DFT results

Crystal  Symmetry  System  Method  Remark  Cell volume per atom [A^3/atom]  lab value
BaAg2Si2  I4/mmm, tetragonal  +2% biaxial strain parallel to (110)  r2SCAN+SOC  -  22.3  -
Nb2CoSi2  Immm, orthorhombic  -  HISS  -  13.7  -
RuPSe  P21/c, monoclinic  -  DFT-PBEsol  -  16.0  -
LuScCS  R3m, rhombohedral  -  PET-OMat-S (machine-learned potential)  -  16.4  -
Rb2NaRhI4Br2  C2/m, monoclinic  -  PET-MAD-S 1.6 (machine-learned potential)  -  37.7  -
Hf5Cd  P4/mmm  -1% uniaxial strain along [100]  r2SCAN+SOC  -  21.9  -
Mg4SSe2Te  C2/m  -  DFT (r2SCAN)  -  21.3  -
Cd2SnSiAs4  I-42m  +2.4% uniaxial strain along [100]  DFT (r2SCAN)  -  26.3  -
copper niobate (CuNb2O6)  P-1, triclinic  -  hybrid DFT (HSE06)  not the ground state  12.5  CuNb2O6 (Pbcn): volume 11.26 Å³/atom (diffraction)
KAlSi  P-6m2, hexagonal  -  DFT (r2SCAN)  doubtful: two programs disagree under PBEsol  28.4  -
Ag2SiS3  Cc, monoclinic  -3% strain applied along the [010] axis  HISS  -  21.2  -
Hf2PdSi2  Immm, orthorhombic  -  DFT (LDA)  -  15.9  -